Computed values

* Sr$_4$Fe$_4$O$_{11}$ (strontium iron oxide) [Pmm2]: r²SCAN atomic volume 12.1 Å³/atom; vs measured: Sr4Fe4O11 (Cmmm): volume 12.17 Å³/atom (diffraction)
* Li3AlS3 [Cc]: r²SCAN+rVV10 atomic volume 17.8 Å³/atom